According to TM, NaCl-type CHf has an atomic volume of 12 Å3/atom.
At the OFR2 level, PdAu3 [Pmm2] shows an atomic volume of 17 Å3/atom.
At the LDA level, ordered Sr3Sn0.5Ge0.5O [Fm-3m] shows an atomic volume of 25 Å3/atom.
As measured, unstrained OsB2 (Pmmn) has a volume of 9.18 Å³/atom (diffraction). According to rMS-RPBEl, orthorhombic OsB2 [Pmmn] (-2% biaxial strain in the (001) plane) has an atomic volume of 9 Å3/atom.